Compound, Space group, Method, Result, experimental value
In4SbAsBi2, I-4, r²SCAN, ρ 6.377 g/cm3; average nearest-neighbor distance 2.756 angstrom; a 6.548 angstrom; lattice constant c 13.04 angstrom; mean distance d_avg of the 4 nearest atoms from the In site 2.835 angstrom, -
NbTaW2Si2, Fmm2, r²SCAN, ρ 12.69 g/cm3; average nearest-neighbor distance 2.560 angstrom; a 5.007 angstrom; unit-cell parameter b 8.601 angstrom; lattice constant c 8.478 angstrom; mean distance d_avg of the 15 nearest atoms from the Nb site 2.964 angstrom, -
Y2PtP, Amm2, r²SCAN, ρ 7.744 g/cm3; average nearest-neighbor distance 2.842 angstrom; a 4.174 angstrom; unit-cell parameter b 3.914 angstrom; lattice constant c 10.60 angstrom; mean distance d_avg of the 13 nearest atoms from the Y site 3.292 angstrom, -
LuAgOSe, P4/nmm, HSE, ρ 8.778 g/cm3; average nearest-neighbor distance 2.495 angstrom; a 3.905 angstrom; lattice constant c 9.372 angstrom; mean distance d_avg of the 4 nearest atoms from the Lu site 2.221 angstrom, -
TaNbW10, P-1, r²SCAN, ρ 18.05 g/cm3; average nearest-neighbor distance 2.742 angstrom; a 5.289 angstrom; unit-cell parameter b 6.365 angstrom; lattice constant c 6.949 angstrom; mean nearest-neighbour (NN) distance of tantalum for a coordination number of 8 2.779 angstrom, -
Sr2SnGaSi, Pm, r²SCAN, ρ 4.682 g/cm3; average nearest-neighbor distance 2.881 angstrom; a 4.051 angstrom; unit-cell parameter b 4.697 angstrom; lattice constant c 7.573 angstrom; β (conventional cell) 105.4 degrees, -
CdGeTeO6, P312, HSE, ρ 6.286 g/cm3; average nearest-neighbor distance 1.947 angstrom; a 5.038 angstrom; lattice constant c 4.911 angstrom; mean distance d_avg of the 6 nearest atoms from the Ge site 1.895 angstrom, -
KLi2F3, I4/mmm, r²SCAN, ρ 2.681 g/cm3; average nearest-neighbor distance 2.025 angstrom; a 3.760 angstrom; lattice constant c 9.639 angstrom; mean distance d_avg of the 22 nearest atoms from the K site 3.043 angstrom, -
Xe, Pm-3n, HSE06+D3, ρ 2.893 g/cm3; average nearest-neighbor distance 4.348 angstrom; a 8.447 angstrom; average distance from the Xe site to its first coordination shell 4.867 angstrom, "Xe (fcc, Fm-3m): density = 3.77 g/cm³"
NaAuGeSe2, P2/c, r²SCAN, ρ 5.831 g/cm3; average nearest-neighbor distance 2.567 angstrom; a 7.107 angstrom; unit-cell parameter b 4.945 angstrom; lattice constant c 7.426 angstrom; β (conventional cell) 100.5 degrees, -
RhBiSe, P213, r²SCAN, ρ 10.19 g/cm3; average nearest-neighbor distance 2.608 angstrom; a 6.340 angstrom; mean distance d_avg of the 4 nearest atoms from the Bi site 2.711 angstrom, "density = 10.47 g/cm³ (pyrite type, 298 K, ordered, X-ray density), a = 6.283 Å"
LaPtSi3, I4mm, r²SCAN, ρ 7.556 g/cm3; average nearest-neighbor distance 2.581 angstrom; a 4.362 angstrom; lattice constant c 9.661 angstrom; average distance from the Si site to its first coordination shell 2.504 angstrom, "a = 4.347, c = 9.637 Å (tetragonal BaNiSn3-type, 300 K, powder neutron diffraction)"